DFT results

crystal	space group	system	experiment	theory	remark	result
MgCd2S3	Cmc21	-	-	PBEsol	-	calculated band gap 1.82 eV
MoPAs	C2/m	-	-	optB88-vdW	-	density of states within about 0.4 eV of the Fermi level 0.324 states/eV per atom
Tl2PdBr4	P4/mmm	neutral Br on the Pd site (BrPd), pure-element reservoirs, 28-atom supercell	-	r2SCAN+rVV10	-	formation energy 1.56 eV
ilmenite-type MgGeO3	-	-	MgGeO3 (Pbca): optical gap 5.68 eV (polycrystal, 295 K, diffuse reflectance)	rSCAN	-	calculated widest gap near the Fermi level 4.853 eV; calculated gap between filled and empty levels 4.853 eV
CsKSSe	P3m1	-	-	r2SCAN	doubtful	hole mass (harmonic mean over directions) 2.923 m_e
La2RhSn4	Amm2	(110) surface, 6.5 Å thin film	-	r2SCAN	-	electron affinity 3.74 eV
fluorite-type NpH2	-	-	-	rVV10	not the ground state	net magnetic moment 1.24 μB/atom
Ni2B	I4/mcm	Hf on the Ni site (HfNi), 1-in-16 replacement	-	PET-OMat-S (machine-learned potential)	-	substitution energy -0.11 eV
LaPtGa3	I4mm	-	-	BEEF-vdW	doubtful: it includes the strain energy of another functional's geometry	formation energy -0.79 eV/atom
IrNi3Ge2	Pmc21	-	-	r2SCAN	-	density of states within about 0.4 eV of the Fermi level 0.386 states/eV per atom
Ca2Cu3ZnGe4	P-4m2	neutral B interstitial, 30-atom cell, from the pure elements	-	PBEsol	-	formation energy 2.50 eV
Ti4WGe3	I4/mcm	(101) surface, 9.0 Å thin film	-	optB88-vdW	-	work function 4.13 eV
Fe2Co3Ir7	Cmmm	-	-	PBEsol	-	energy of mixing from Fe5Ir7 and Co5Ir7 in the Cmmm structure -13.39 meV/atom; Poisson's ratio (Hill average) 0.246; longitudinal speed of sound in a polycrystal 5.373 km/s; transverse speed of sound in a polycrystal 3.118 km/s; elastic Debye temperature 442.0 K
L12 VPd3	-	(111) surface, 6.6 Å thin film	-	r2SCAN	-	mean distance to the nearest neighbour 2.686 Å; distance between the film's outermost nuclei 4.459 Å; shortest distance between two atoms 2.661 Å
Al5As3Sb2	R3m	-	-	HSE06	-	volume 25.4 Å³/atom
AuCuSn2	P-3m1	neutral vacancy on the Au sublattice (VAu) (next to 2 Au and 6 Sn), 36 atoms/cell	-	HSE06	-	density of states within about 0.4 eV of the Fermi level 0.299 states/eV per atom
Cs2AgBiI5Br	I4mm	-	-	r2SCAN	-	formation energy -1.19 eV/atom
Sc4RuCo	I422	(100) surface, 6.3 Å thin film	-	HSE06	doubtful: it includes the strain energy of another functional's geometry	surface energy 1.14 J/m2
ZnIn2TiO6	R3	neutral vacancy on the In sublattice (VIn) (site 2 of 2), 40 atoms/cell	-	DD-RSH-CAM	doubtful	calculated widest gap near the Fermi level 3.492 eV
η-Mn3N2	I4/mmm	(110) surface, 7.9 Å film	-	r2SCAN	not the ground state	density of states within about 0.2 eV of the Fermi level 0.391 states/eV per atom; spin polarisation near the Fermi level 12.47 %; largest spin moment on one atom 3.716 μB
TaNb3Ti2C6	C2/m	-	-	PBEsol	-	density of states within about 0.4 eV of the Fermi level 0.328 states/eV per atom
LaScNiP2	P63mc	neutral vacancy on the La sublattice (VLa), 30 atoms/cell	-	MS0	-	density of states within about 0.4 eV of the Fermi level 0.386 states/eV per atom
keatite (SiO2)	P43212	Zn substituting for Si (site 1 of 2), 1 in 12	-	SCAN	doubtful: it includes the strain energy of another functional's geometry	substitution energy 9.49 eV
GaAsO4	C2221	(110) surface, 15.0 Å thin film	-	r2SCAN	-	surface energy 0.81 J/m2
Au2SiTe4	I-42m	(101) surface, 15.6 Å film	-	HISS	-	work function 5.45 eV
ZnB2C8N8	P-3m1	sheet, 1 layer	-	HSE06+D3	-	calculated band gap 6.90 eV
HfTi3N	Pmn21	-	-	r2SCAN	-	density of states within about 0.4 eV of the Fermi level 0.721 states/eV per atom
Ag3TeSe4	Pmn21	(010) surface, 14.5 Å thin film	-	PBEsol	-	density of states within about 0.2 eV of the Fermi level 0.659 states/eV per atom
RhPt5In2	Pbam	neutral Rh on the In site (RhIn), 32 atoms/cell	-	MS-PBEl	-	density of states within about 0.4 eV of the Fermi level 0.839 states/eV per atom
HfW3C4	C2/m	(010) surface, 7.8 Å film	-	r2SCAN	-	mean distance to the nearest neighbour 2.065 Å; distance between the film's outermost nuclei 6.396 Å; shortest distance between two atoms 1.991 Å
MgZn6Ga2	Immm	neutral interstitial Ga (Ga_i), pure-element reservoirs, 27-atom supercell	-	HSE06	doubtful: it includes the strain energy of another functional's geometry	formation energy 0.85 eV
Ba2CoAgN	P4/mmm	-	-	PBEsol	-	density of states within about 0.4 eV of the Fermi level 0.488 states/eV per atom